Calculated properties

WSSe in Pmma, No. 51, free-standing 2D crystal, 4-layer-thick film by GGA-PBEsol -> calculated Eg (direct) 1.404 eV; vs measured: WSSe (alloy, P63/mmc): optical gap 1.77 eV (1 layer, micro-photoluminescence peak)